Simulation summary

At the MACE-MPA-0 (machine-learned potential) level, In4Al2P3Sb3 (space group P3m1) (+0.75% uniaxial strain along [0001]) shows a total energy per atom referenced to zero strain of 0.372 meV/atom and a uniaxial stress (tension positive) of 0.549 GPa.

At the DFT-PBEsol level, the barium scandium tantalum oxide Ba2ScTaO6 (space group No. 123) (P4/mmm order with 67% unlike pairs) shows an average volume per atom of 13.8 Å³ per atom.

At the DFT-PBE level, the zinc telluride ZnTe (space group No. 186) shows a lowest Γ-point phonon frequency excluding acoustic modes (imaginary reported as negative) of 35.71 cm⁻¹.

At the PBE+D3(BJ) level, WMoS2Se2 (space group No. 187) (+1% biaxial strain in the (0001) plane) shows a lattice parameter a of 3.246 Å, a length of lattice vector c of 12.38 Å, a calculated density of 7.380 g/cm³, an average nearest-neighbor distance ⟨dNN⟩ of 2.475 Å, a shortest Se–neighbor distance in the first coordination shell of 2.528 Å and a maximum first-shell Se–neighbour separation r_max of 2.528 Å.

According to DFT-PBE, the cobalt tantalum nitride CoTaN2 (space group No. 187) has a calculated density of 10.86 g/cm³, an average nearest-neighbor distance ⟨dNN⟩ of 2.169 Å, a lattice parameter a of 2.953 Å, a length of lattice vector c of 5.424 Å and an average Co-site bond length (6 nearest neighbors) of 2.198 Å.

At the DFT-PBE level, Li5PS4Cl2 (space group Amm2) (+1% biaxial strain in the (001) plane) shows a total energy per atom referenced to zero strain of 0.767 meV/atom and an average in-plane stress (tensile positive) of 0.631 GPa.

Experiment gives LaTaO4 (P21/c) a = 7.701, b = 5.561 Å (monoclinic P21/c, ceramic, powder XRD, on the paper's own axes). At the DFT-PBE level, monoclinic LaTaO4 shows a calculated density of 7.613 g/cm³, an average nearest-neighbor distance ⟨dNN⟩ of 2.040 Å, a lattice parameter a of 7.764 Å, a lattice parameter b of 5.590 Å, a length of lattice vector c of 7.863 Å and a conventional unit cell angle β of 101.1 deg.

At the DFT-PBE level, the calcium zinc oxide Ca2ZnO3 (space group No. 71) (+3.6% biaxial strain in the (001) plane) shows a maximum first-shell O–neighbour separation r_max of 2.468 Å and a strain perpendicular to the (001) plane of -1.935 %.

Experiment gives TiO2 (phase not stated) a formation enthalpy of -939.7 kJ/mol (298.15 K). According to DFT-PBEsol, cubic TiO2 (space group No. 225) has a ΔEf of -2.88 eV atom⁻¹.

At the DFT-PBEsol level, the indium gallium aluminum phosphide In2Ga2Al3P7 (space group No. 119) (-1% uniaxial strain along [001]) shows an average volume per atom of 21.6 Å³ per atom.

At the DFT-PBE level, the indium gallium aluminum oxide In2GaAlO6 (space group No. 187) (+1% biaxial strain in the (0001) plane) shows an average volume per atom of 11.8 Å³ per atom.

According to DFT (LDA), HgMn3Te4 (space group P-3m1) (spins ferromagnetic) has a density of states within about 0.4 eV of the Fermi energy of 0.712 states/eV per atom, a spin polarization around the Fermi energy of -11.07 % and a largest single-site spin moment (m_max) of 3.557 Bohr magnetons.

At the PBE+D3(BJ) level, Mo3ReS4Se4 (space group No. 156) (+1% biaxial strain in the (0001) plane) shows a total energy per atom referenced to zero strain of 2.000 meV/atom and an average in-plane stress (tensile positive) of 1.906 GPa.

At the HSE06@PBE level, the cadmium zinc telluride Cd2ZnTe3 (space group No. 156) (P3m1 order with 33% unlike pairs) shows a calculated lowest direct bandgap of 1.280 eV.

At the DFT-PBEsol level, the lithium gallium sulfide LiGaS2 (space group No. 4) shows a shortest Ga–neighbor distance in the first coordination shell of 2.204 Å and a maximum first-shell Ga–neighbour separation r_max of 2.392 Å.

According to HSE06@PBE, a 2D form of Bi5SbSe9 has an ionization energy of 5.98 eV.

According to DFT-PBE, the cesium gold sulfide CsAu3S2 (space group No. 164) has a ΔEf of -0.52 eV atom⁻¹.

According to DFT-PBEsol, the Al-In compound AlIn (space group No. 187) has a calculated band gap of 0.00 eV.

At the HSE03 level, the hafnium titanium sulfide HfTiS4 (space group No. 164) (+2.4% uniaxial strain along [0001], other dimensions held) shows a calculated band gap of 0.85 eV.

In experiments on unstrained CdS (sphalerite, F-43m), the band gap is 2.42 eV (298 K). At the GW (G0W0 from PBE) level, zinc-blende CdS (+3% biaxial strain in the (001) plane) shows a calculated lowest direct bandgap of 1.605 eV.

At the MACE-MPA-0+D3(BJ) (machine-learned potential) level, the hafnium zirconium oxide Hf3ZrO8 (space group No. 38) (+1.6% biaxial strain in the (001) plane) shows a total energy per atom referenced to zero strain of 10.13 meV/atom and an average in-plane stress (tensile positive) of 8.827 GPa.

At the DFT-PBEsol level, the yttrium scandium aluminum nitride YSc2AlN4 (space group No. 119) (+0.75% biaxial strain in the (001) plane) (remark: doubtful: the gap is so narrow that the bands may be inverted) shows an orientationally averaged effective hole mass (harmonic average) of 0.376 m0.

According to B3LYP, the barium lead titanium oxide Ba2PbTi3O9 (space group No. 123) has a calculated band gap of 3.49 eV.

At the PET-OMAD-S (machine-learned potential) level, the indium gallium arsenide In3Ga4As7 (space group No. 160) shows a ΔEf of -0.24 eV atom⁻¹.

At the PET-MAD-S 1.6 (machine-learned potential) level, ZrSiC2 (space group No. 156) (+3% uniaxial strain along [1-100], other dimensions held) shows a total energy per atom referenced to zero strain of 10.76 meV/atom and a uniaxial stress (tension positive) of 8.278 GPa.

According to DFT (LDA), Y3In3AlGaN8 (space group No. 8) (+1.2% uniaxial strain along [001]) has a CBM effective mass of 0.18 m0.

According to DFT-PBE, SnGeO4 (space group No. 31) has an average volume per atom of 11.3 Å³ per atom.

According to PBE+U, CaVBO4 (space group Ccc2) has an average volume per atom of 14.3 Å³ per atom.

According to HSE06@PBE, the sodium niobium oxide NaNbO2 (space group No. 194) has a calculated lowest direct bandgap of 2.346 eV.

According to DFT-PBE, the potassium lanthanum zirconium oxide KLaZr2O6 (space group No. 121) (+4.5% biaxial strain in the (100) plane) has an orientationally averaged effective hole mass (harmonic average) of 1.351 m0.

According to SevenNet-0 (machine-learned potential), the V-Mo compound V3Mo (space group No. 225) has a lowest Γ-point phonon frequency excluding acoustic modes (imaginary reported as negative) of 130.7 cm⁻¹.

At the DFT-PBE level, In3Al2N2Sb3 (space group No. 44) shows a ΔEf of 0.05 eV atom⁻¹.